Zn$_{2}$SnTe$_{2}$Se$_{2}$ (P2), at p = 6 GPa by DFT (r2SCAN) (remark: doubtful: the gap is so narrow that the bands may be crossed or inverted) → theoretical E$_{g}$ 0.07 eV
Ni$_{5}$Al$_{4}$Si (P4/mmm) by vdW-DF-cx → theoretical E$_{g}$ 0.00 eV
Y$_{4}$C$_{3}$ (I-43d) by hybrid DFT (HSE06) → theoretical E$_{g}$ 1.16 eV
Ca$_{2}$La$_{4}$CoNi$_{3}$ (Cm) by HSE12s → theoretical E$_{g}$ 0.00 eV
CaTiF$_{6}$ (Fm-3m) by DFT (PBEsol) → theoretical E$_{g}$ 4.87 eV
LaGaSe$_{2}$ (P2$_{1}$), (001) biaxial strain, ε = +1% by B1WC → theoretical E$_{g}$ 1.30 eV
CuCNSe (P6$_{3}$mc), cell parameters taken from CuCNS by hybrid DFT (HSE06) → theoretical E$_{g}$ 2.54 eV
In2AlN3 (P-3m1), +2.4% biaxial strain in the (0001) plane, other dimensions held by hybrid DFT (HSE06) → theoretical E$_{g}$ 1.76 eV
CsAlC$_{2}$S$_{6}$ (R-3) by HSE12s → theoretical E$_{g}$ 1.87 eV
MgZrBi (P4/nmm) by hybrid DFT (HSE06) → theoretical E$_{g}$ 0.00 eV
La3SnO (Pm-3m), +0.8% biaxial strain in the (001) plane by DFT-LDA → theoretical E$_{g}$ 0.00 eV
HgZnSSe (R3m), -1.5% biaxial strain parallel to (0001), zero out-of-plane strain by r2SCANh → theoretical E$_{g}$ 0.67 eV
LaAuGa$_{2}$ (R-3m), (0001) biaxial strain, ε = +1.5% by hybrid DFT (HSE06) → theoretical E$_{g}$ 0.00 eV
2H-CuAlO$_{2}$ (P6$_{3}$/mmc) by RS-DDH → theoretical E$_{g}$ 3.64 eV
CuAgZn$_{2}$ (Fm-3m) by HISS → theoretical E$_{g}$ 0.00 eV
AlPt$_{2}$In (Pmm2) by hybrid DFT (HSE06) → theoretical E$_{g}$ 0.00 eV
CeFeGe3 (I4mm) by DFT (r2SCAN) → theoretical E$_{g}$ 0.00 eV [experimental value: band gap 0 eV (a metal, no gap)]
Sc$_{3}$AlN$_{4}$ (Pm-3m), under uniaxial strain of -2.25% in the [001] direction by WC → theoretical E$_{g}$ 0.20 eV
WS (P-6m2) by rSCAN → theoretical E$_{g}$ 0.00 eV
In3AlP3As (Amm2), +1.2% biaxial strain in the (010) plane by hybrid DFT (HSE06) → theoretical E$_{g}$ 1.38 eV
rock-salt NaBr (Fm-3m) by HSE06@PBE → theoretical E$_{g}$ 5.31 eV [experimental value: band gap 7.1 eV]
WCuIrRh (F222) by DFT (PBEsol) → theoretical E$_{g}$ 0.00 eV
Na$_{2}$HgSiSe$_{4}$ (I-42m) by hybrid DFT (HSE06) → theoretical E$_{g}$ 2.29 eV
LaPO$_{4}$ (I4$_{1}$/a) by hybrid DFT (HSE06) → theoretical E$_{g}$ 6.83 eV [experimental value: LaPO4 (P21/c): band gap 8.7 eV]
Mg$_{2}$Zn$_{2}$S$_{3}$Te (Amm2), under uniaxial strain of -2.4% in the [010] direction by DFT (r2SCAN) → theoretical E$_{g}$ 1.60 eV
fluorite-type PbF$_{2}$ by RS-DDH → theoretical E$_{g}$ 6.82 eV [experimental value: band gap 5.84 eV (298 K, reflectance)]
Rb$_{4}$HClBr$_{2}$ (P2/m) by DD-r2SCANH → theoretical E$_{g}$ 6.44 eV
VPt$_{3}$ (Pm-3m), under uniaxial strain of -3% in the [001] direction by HISS → theoretical E$_{g}$ 0.00 eV
TiTaSb (I4/mmm), applied [001]–[110] shear of +3.6% by hybrid DFT (HSE06) → theoretical E$_{g}$ 0.00 eV
CaMgCd$_{2}$O$_{4}$ (Cmmm) by hybrid DFT (HSE06) → theoretical E$_{g}$ 1.93 eV
Mg2CdHg4S7 (R3m), +1.5% biaxial strain in the (0001) plane by hybrid DFT (HSE06) → theoretical E$_{g}$ 1.07 eV
Zr$_{2}$VCN (C2) by r2SCAN-L → theoretical E$_{g}$ 0.00 eV